First-principles data

| crystal | symmetry | case | method | remark | result | experiment |
|---|---|---|---|---|---|---|
| quartz-type GaAsO₄ | - | - | GGA-PBEsol | - | cell volume per atom 14 Å3/atom | volume 13.61 Å³/atom (173 K, diffraction) |
| hexagonal Zr₆NiTe₂ | P6̄2m | - | GGA-PBEsol | - | electronic density of states near the Fermi level (within about 0.2 eV) 0.598 states/eV per atom | - |
| BaSrZr2O6 | P4/mmm | +1.8% shear strain between [100] and [001] | r2SCAN+rVV10 | - | calculated E_g^dir 3.767 eV | - |
| tetragonal W₄BTe | I4̄m2 | - | GGA-PBE | - | calculated density 13.89 g cm⁻³; average nearest-neighbour interatomic distance 2.343 Å; a-axis length 5.202 Å; cell parameter along the c axis 7.718 Å; average distance from the Te site to its 6 nearest neighbors 2.634 Å | - |
| monoclinic LaScBr₄Cl₂ | Pm | under uniaxial strain of -1.5% in the [001] direction | SCAN | doubtful: the cell may not be fully relaxed | reciprocal of the direction-averaged inverse hole effective mass 2.170 m₀ | - |
| rhombohedral Cd₂BiTaO₆ | R3̄ | - | MACE-MPA-0 (machine-learned potential) | - | bulk modulus B 137 GPa | - |
| tetragonal FeSe | P4/nmm | -0.5% biaxial strain parallel to (001) | rev-vdW-DF2 | doubtful | lattice strain Δd/d_0 of the (001) planes 0.479 % | - |
| InTiO3 | Pm-3m | - | r2SCAN meta-GGA | - | cell volume per atom 12 Å3/atom | - |
| orthorhombic GaAlB₂N₄ | Amm2 | under uniaxial strain of +2% in the [100] direction | GW (G0W0@PBE) | - | calculated E_g^dir 4.476 eV | - |
| hexagonal Be₂Ru | P6₃/mmc | - | GGA-PBEsol | - | cell volume per atom 9 Å3/atom | - |
| Cr2Ga2GeO8 | C2/m | - | PBE+U | - | cell volume per atom 12 Å3/atom | - |
| γ-GaSe | - | (0001) biaxial strain, ε_∥ = +2.4%, ε_⊥ = 0 | r2SCAN meta-GGA | - | m_e* 0.13 m₀ | unstrained GaSe (phase not stated): electron mass 1.6 m_e (along c) |
| SnSiO4 | P2 | - | r2SCAN meta-GGA | - | m_e* 0.48 m₀ | - |
| Co2Pd | P-3m1 | -1.5% uniaxial strain along [0001] | MEAM (force field) | - | cell volume per atom 12 Å3/atom | - |
| hexagonal Nd₂Au₂GaBi | P6̄m2 | - | PET-OMat-S (machine-learned potential) | - | C44 32.97 GPa | - |
| monoclinic HgMg₃S₃Te | Cm | - | GGA-PBEsol | - | cell volume per atom 25 Å3/atom | - |